First-principles data

| crystal | space group | case | theory | result | measured |
|---|---|---|---|---|---|
| rock-salt tin monoselenide | No. 225 | -0.75% [001] uniaxial strain | PET-OMat-S (machine-learned potential) | atomic volume 27.6 Å³ per atom | unstrained SnSe (Fm-3m): volume 27.27 Å³/atom (diffraction) |
| ordered Ga0.5Al1.5O3 | No. 155 | - | MACE-MPA-0+D3(BJ) (machine-learned potential) | E_form -2.96 eV/atom | - |